DFT results

According to PET-OMat-S (machine-learned potential), CdZn<sub>3</sub>S<sub>3</sub>Se in P3m1, no. 156 has a cell volume per atom of 22.5 Å³/atom. According to PBEsol, RuCoIrPdSi<sub>8</sub> in Pmm2, no. 25 has a cell volume per atom of 14.5 Å³/atom. According to MACE-MPA-0 (machine-learned potential), InCuTa2O6 in R32 has a cell volume per atom of 12.6 Å³/atom. At the EAM (force field) level, CsCl-type nickel monoaluminide (ε<sub>biax</sub> = -1.6% in the (110) plane) shows a cell volume per atom of 11.1 Å³/atom. Measurements on unstrained NiAl (Pm-3m) find a volume of 11.96 Å³/atom (diffraction). At the PET-OMat-S+D3(BJ) (machine-learned potential) level, aluminum nitride ([11-20] axis strained uniaxially by +1.2%) shows a cell volume per atom of 10.5 Å³/atom. Measurements on unstrained AlN (P63mc) find a volume of 10.43 Å³/atom (diffraction). At the WC level, CuCdS2 in C2/m shows a cell volume per atom of 18.4 Å³/atom. At the SevenNet-0 (machine-learned potential) level, SrAgSCl in P4/nmm shows a cell volume per atom of 23.5 Å³/atom. At the PBEsol level, WCu in P4/nmm, no. 129 shows a cell volume per atom of 13.9 Å³/atom.